1. Ge2S3Se (P3m1): LDA (VWN) calculated band gap 0.00 eV
2. Ba2RuTaO6 (Fm-3m): DFT (PBEsol) frequency of the lowest Γ-point optical mode (negative values denote imaginary frequencies) 120.1 cm⁻¹
3. HfNbN2 (P-6m2), +2% [11-20] uniaxial strain: r2SCAN meta-GGA frequency of the lowest Γ-point optical mode (negative values denote imaginary frequencies) 126.3 cm⁻¹
4. HfWN2 (P-6m2): DFT (PBEsol) E_f -1.00 eV per atom
5. PtS2 (Pa-3): DFT (PBEsol) density 8.746 g/cm3, ⟨d_NN⟩ 2.390 Å, length of lattice vector a 5.817 Å, average nearest-neighbor distance at the 6-coordinate Pt site 2.390 Å; vs experimental value: PtS2 (hexagonal, P-3m1): density = 7.66 g/cm³ (powder)
6. NiPS3 (C2/m), -1% uniaxial strain along [100]: PBE+D3(BJ) atomic volume 17.5 Å3/atom
7. TiHfCN (R3m): rSCAN average DOS within approximately ±0.2 eV of the Fermi level 0.297 states/eV per atom, average band velocity magnitude at E_F 6.693 10⁵ m/s
8. BiSb3SeTe5 (R3m), +1.5% [1-100] uniaxial strain: PET-MAD-S 1.6+D3(BJ) (machine-learned potential) strain energy 1.012 meV/atom, uniaxial stress σ (positive in tension) 0.661 GPa
9. Ta3BiN4O4 (Cm): DFT (PBEsol) atomic volume 14.2 Å3/atom
10. Ba4PbO5 (I4/mmm): WC atomic volume 20.1 Å3/atom
11. CaHfLi2Sn4 (P4/mmm): DFT (PBEsol) E_f -0.44 eV per atom
12. Cd3HgZn2Te6 (P3m1), at 3 GPa: DFT (PBE) volumetric strain -6.639 %
13. LiAgTa2O6 (R3), under biaxial strain of -1.5% in the (0001) plane: HSE06@PBE calculated band gap 4.11 eV
14. Al2SeS (R3m): PBE+D3 electron band mass 0.49 m_e
15. AlInO3 (R3c), under uniaxial strain of -4.5% in the [11-20] direction, other dimensions fixed: DFT-LDA strain energy 26.75 meV/atom, uniaxial stress σ (positive in tension) -19.85 GPa
16. Rb3ScCl6 (Fm-3m): B3LYP calculated band gap 5.97 eV
17. Pt2PdNiSi4 (Pm): LAK atomic volume 14.6 Å3/atom
18. pyrite IrSe2: DFT (PBE) density 10.27 g/cm3, ⟨d_NN⟩ 2.520 Å, length of lattice vector a 6.095 Å, average nearest-neighbor distance at the 6-coordinate Ir site 2.520 Å
19. GeScSb3Te7 (P3m1): rev-vdW-DF2 atomic volume 31.1 Å3/atom
20. calcite-type MnCO3: HSEsol calculated direct band gap 5.462 eV, maximum local spin moment 4.613 μB; vs experimental value: ordered moment = 5 μB (calcite, for Mn)
21. NaCl-type MgTe: PBE0@PBE calculated band gap 1.70 eV; vs experimental value: MgTe (F-43m): band gap = 3.6 eV
22. Nb (Im-3m): vdW-DF-cx K_0 180 GPa; vs experimental value: bulk modulus = 163.78 GPa (298 K)
23. In2AlP2Sb (P3m1): DFT (PBE) (remark: doubtful) average DOS within approximately ±0.2 eV of the Fermi level 0.037 states/eV per atom
24. TiWC (P3m1): DFT (PBE) E_f -0.50 eV per atom